r2SCAN run on antifluorite magnesium germanide (111) surface (Fm-3m), 7.3 Å film finished: calculated band-gap energy = 1.02 eV [experimental value: bulk Mg2Ge (antifluorite, Fm-3m): band gap 0.54 eV (298 K)]
r²SCAN+rVV10 run on monoclinic ordered W0.5Mo0.5Se0.5Te1.5 (P21/m), isolated sheet, 2 layers finished: mean nearest-neighbor separation = 2.628 Å, geometric thickness (center to center of the outermost atoms) = 10.85 Å, mean interlayer d-spacing = 7.141 Å
SevenNet-0 (machine-learned potential) run on tetragonal lanthanum nickel borocarbide (LaNi2B2C) (I4/mmm), (100) facet, 3.8 Å film finished: surface energy σ = 1.24 J/m²
RPBE+D3 run on hexagonal cadmium telluride (10-10) surface, 7.9 Å film finished: electron affinity χ = 3.66 eV [experimental value: CdTe (zinc blende, F-43m): electron affinity 4.28 eV (300 K)]
PBE+D3(BJ) run on monoclinic GaAsP2 (Cm) finished: heat of formation = -0.03 eV/atom
PBEsol run on rhombohedral Cd2Pb3SeTe4 (11-20) surface (R-3m), 8.8 Å film finished: surface energy σ = 0.29 J/m²
PW91 run on orthorhombic PdRuGe2 (010) surface (Pmn21), 17.4 Å film finished: workfunction = 4.74 eV
PBEsol run on PbCaTe2, (11-20)-oriented slab, about 9 Å thick ({110} on the underlying cubic axes), with Se for the outermost Te finished: mean nearest-neighbor separation = 2.929 Å, geometric thickness (center to center of the outermost atoms) = 6.528 Å, nearest-neighbour distance from a substitution site to the rest of the slab = 2.853 Å
PBEsol run on Pb2SSe (R-3m), (11-20) surface, 8.5 Å film finished: ionization potential (IP) = 4.67 eV
r2SCAN run on orthorhombic ordered Cd0.875Hg0.125Se0.75Te0.25 (Amm2) finished: calculated width of the largest electronic gap close to EF = 0.623 eV, calculated occupied-unoccupied gap = 0.623 eV
PBE run on hexagonal pentavanadium trisilicide, neutral point defect C_{i}, 32-atom cell finished: average DOS within approximately ±0.4 eV of the Fermi level = 0.810 states/eV per atom
LDA run on α-stannous oxide, isolated sheet, 1 layer finished: calculated band-gap energy = 2.99 eV [experimental value: SnO (P4/nmm): optical gap 4.2 eV (nanostructure, 1 layer, electron energy-loss onset)]
PBE run on MnZn3 (P63/mmc), (0001) surface, 6.5 Å film finished: surface energy σ = 0.99 J/m²
r²SCAN+SOC run on Ti2RuCN2 (Imm2) finished: average DOS within approximately ±0.4 eV of the Fermi level = 0.179 states/eV per atom
HSE06 run on PbSn3Se4, isolated sheet (remark: doubtful: it includes the strain energy of another functional's geometry) finished: enthalpy of mixing from the two-dimensional end members SnSe and PbSe of the same structure type = 2.283 meV/atom
PBE run on tetragonal CdHf2 (I4/mmm) finished: mean atomic volume = 22.0 Å³/atom
rev-vdW-DF2+U run on SnCuO2 (P4mm), sheet, 4 layers (remark: doubtful) finished: workfunction = 5.61 eV
LDA run on hexagonal Al9Fe2Ba (P6/mmm), point defect Cu_{Fe}, 25% Cu finished: average DOS within approximately ±0.4 eV of the Fermi level = 0.322 states/eV per atom
PBE+D3(BJ) run on trigonal SnTiSe4 (P-3m1), neutral point defect Sn_{Ti}, 24-atom cell finished: average DOS within approximately ±0.4 eV of the Fermi level = 0.271 states/eV per atom
rev-vdW-DF2 run on orthorhombic ordered NiSi0.5Ge0.5 (Pmc21) (remark: doubtful: it includes the strain energy of another functional's geometry) finished: heat of formation = -0.39 eV/atom
PBE+D3(BJ) run on TaVS5 (Pmm2), sheet, 1 layer (remark: doubtful) finished: workfunction = 5.77 eV
r2SCAN run on orthorhombic ordered Mg0.5Cd0.5 (110) surface (Pmma), 5.5 Å film (remark: doubtful) finished: average DOS within approximately ±0.2 eV of the Fermi level = 0.391 states/eV per atom
PBE run on cubic cobalt (Co) (Fm-3m), (001) facet, 19.4 Å film finished: surface energy σ = 2.49 J/m² [experimental value: Co (Fm-3m): mean surface energy 2.282 J/m² (high temperature, near melting point)]
HSE06@PBE run on hexagonal magnesium telluride (MgTe) (P63mc), (10-10) facet, 7.9 Å film finished: ionization potential (IP) = 6.14 eV
PBE run on tetragonal FeNi (100) surface (P4/nmm), 7.5 Å film finished: net spin moment = 1.67 μB per atom
PBE run on wurtzite copper(I) hydride (10-10) surface, 9.8 Å film (remark: doubtful: it includes the strain energy of another functional's geometry) finished: surface energy σ = 0.61 J/m²
PBEsol run on monoclinic AlInBN3 (Cm), neutral point defect Al_{In} (site 2 of 2), 36-atom cell finished: average outward movement of the atoms coordinating the defect site = -0.190 Å, maximum host-atom displacement Δr_max = 0.242 Å
PBEsol run on α-GeTe (R3m), (11-20) surface, 16.9 Å film finished: electron affinity χ = 4.02 eV [experimental value: GeTe (R3m): electron affinity 4.2 eV (2e+20 carriers per cm³, from Al-Al2O3-GeTe junction, tunnelling)]
r2SCAN run on orthorhombic MoTa (100) surface (Cmmm), 8.1 Å film finished: surface energy σ = 3.41 J/m²
PBE+D3(BJ) run on hexagonal niobium diselenide (NbSe2) (P63/mmc), isolated sheet, 2 layers finished: average DOS within approximately ±0.2 eV of the Fermi level = 0.859 states/eV per atom
r2SCAN run on trigonal Zn3SSeTe (P3m1), point defect Sb_{Se} (site 1 of 2), 1 in 6 finished: lattice parameter a = 4.042 Å, lattice constant c = 20.11 Å, average nearest-neighbor distance at the 4-coordinate dopant site = 2.547 Å, relative change in volume per atom = 0.846 %
PBE run on Cu2Sb-type manganese aluminum germanide (P4/nmm) finished: net spin moment = 0.59 μB per atom [experimental value: saturation moment per atom 0.567 μB (Cu2Sb type, spontaneous moment)]